trigonal In<sub>4</sub>Ga<sub>2</sub>PAs<sub>5</sub> (P3m1, trigonal), Sn at the As position (site 2 of 5), 1-in-15 replacement by PBEsol (remark: doubtful) => net spin magnetization integrated over the cell 0.097 μB, largest local magnetic moment (spin contribution) 0.018 μB
trigonal WSSe (P-3m1, trigonal), sheet, 1 ML by LDA+SOC (remark: doubtful) => conduction band minimum below the vacuum level 3.7 eV
rhombohedral BeGeAs<sub>2</sub> (R3m, rhombohedral) by PBE => E<sub>f</sub> -0.1 eV per atom
InGaAl4P6 (#21), neutral P vacancy (V_P) (next to 4 Al), 24-atom supercell by PBEsol (remark: doubtful: the moment doesn't fit the electron count, so bands are partly filled on this k-mesh) => net spin magnetization integrated over the cell 0.893 μB, largest local magnetic moment (spin contribution) 0.050 μB
monoclinic In<sub>2</sub>SbBi (P2<sub>1</sub>/m, monoclinic), (010) facet, film thickness 4.8 Å by LDA (remark: doubtful: it includes the strain energy of another functional's geometry) => specific surface energy 0.5 J/m2
trigonal Ga<sub>3</sub>NP<sub>2</sub> (P3m1, trigonal) by PBEsol => computed electronic gap between occupied and empty levels 0.000 eV
GaAl2As3 (I-4m2), (100) surface, 4.0 Å film by r2SCAN => conduction band minimum below the vacuum level 3.7 eV
GaP (gallium phosphide), Si at the P position, 1-in-16 replacement by PBEsol => computed widest gap in the density of states around E<sub>F</sub> 1.307 eV, computed electronic gap between occupied and empty levels 0.000 eV [measured: undoped GaP (F-43m): band gap = 2.27 eV]
In2GaAlN4 (I-4), neutral Ga vacancy, 32-atom cell by PBEsol => net spin magnetization integrated over the cell 2.999 μB, largest local magnetic moment (spin contribution) 0.438 μB
gamma-lithium metaborate, Zn at the B position, doped with 25% zinc by PBE => net spin magnetization integrated over the cell 1 μB, largest local magnetic moment (spin contribution) 0.182 μB
hexagonal-diamond Ge (P63/mmc), (11-20) surface, 10.0 Å film, hydrogen-capped by PBEsol => conduction band minimum below the vacuum level 3.4 eV
Li3PSe3S (Cm) by PBE => E<sub>f</sub> -0.8 eV per atom
GaAlAs<sub>2</sub>, (11-20) film, approximately 8 Å thick, {110} in cubic notation, with antimony replacing the outermost arsenic by PBEsol => ionization energy 4.6 eV
TaReSi4 (C2/m), (100) surface, 11.9 Å film by PET-MAD-S 1.6 (machine-learned potential) => specific surface energy 1.7 J/m2
rhombohedral ZrTiN<sub>2</sub> (R-3m, rhombohedral), (10-10) facet, film thickness 3.6 Å by LDA => work function 3.3 eV
tetragonal CdTeMoO<sub>6</sub> (P-42<sub>1</sub>m, tetragonal), sheet, 1 ML by LDA => ionization energy 8.2 eV
tetragonal BiOI (P4/nmm), sheet, 2 layers by r2SCAN+D3(BJ) => average nearest-neighbor distance 2.686 Å, height difference Δz between the highest and lowest atoms 15.48 Å, average interlayer distance d 9.321 Å
hexagonal HfWN<sub>2</sub> (P-6, hexagonal) by PBE => DOS within ~0.4 eV of E<sub>F</sub> 0.127 states/eV per atom
hexagonal Ba<sub>2</sub>Li<sub>2</sub>CS (P-6m2, hexagonal), (11-20) facet, film thickness 4.1 Å by PBEsol => work function 2.1 eV
tetragonal YScInN<sub>3</sub> (I4mm, tetragonal) by PBEsol => direction-averaged hole mass m<sub>h</sub> (harmonic mean) 0.375 mₑ, VRH shear modulus G 110.8 GPa, VRH Young's modulus 275.3 GPa, C<sub>11</sub> 345.6 GPa, C<sub>12</sub> 75.67 GPa
trigonal TiMoS<sub>2</sub>Se<sub>2</sub> (P3m1, trigonal) by r2SCAN+rVV10 => unit-cell parameter a 3.319 Å, c lattice constant 12.59 Å
rock-salt strontium sulfide (Fm-3m, cubic) by r2SCAN => V/N 28 Å³/atom [measured: volume = 27.27 Å³/atom (diffraction)]
K2MoO4 (P-1) by r2SCAN => unit-cell parameter a 6.051 Å, b-axis lattice constant 6.878 Å, c lattice constant 7.516 Å
high quartz (silica) by PBEsol => E<sub>f</sub> -2.9 eV per atom [measured: SiO2 (alpha quartz, P3121): formation enthalpy = -910.94 kJ/mol, or -3.1471 eV/atom]
tetragonal Zn<sub>4</sub>Se<sub>2</sub>TeS (I-42m, tetragonal), (100) facet, film thickness 11.4 Å by HSE06@PBE => computed energy gap 1.4 eV
rhombohedral Sb (R-3m), (10-11) surface, 10.8 Å film by PW91 (remark: doubtful) => DOS within ~0.2 eV of E<sub>F</sub> 0.144 states/eV per atom
Ga3PAsSb (Imm2), (100) surface, 8.2 Å film by WC (remark: doubtful: it includes the strain energy of another functional's geometry) => specific surface energy 0.6 J/m2
ScSbSe2Te (R3m), sheet, 1 layer by PBE+D3(BJ) (remark: doubtful) => conduction band minimum below the vacuum level 4.6 eV
galena (lead sulfide) (Fm-3m, cubic), neutral vacancy on the Pb sublattice, 32-atom supercell by PBEsol => average outward displacement of the defect's nearest neighbors 0.055 Å, max. displacement of host atoms 0.074 Å
orthorhombic HfTa<sub>2</sub>ZrNbC<sub>5</sub> (Imm2, orthorhombic) by r2SCAN (remark: doubtful: it includes the strain energy of another functional's geometry) => E<sub>f</sub> -0.9 eV per atom
Ta2WCN2 (010) (#38), 4.4 Å thick film by r2SCAN => work function 4.1 eV
monoclinic W<sub>2</sub>Se<sub>3</sub>S (Cm, monoclinic), sheet, 1 ML by SevenNet-0+D3(BJ) (machine-learned potential) => cleavage energy 0.5 J/m2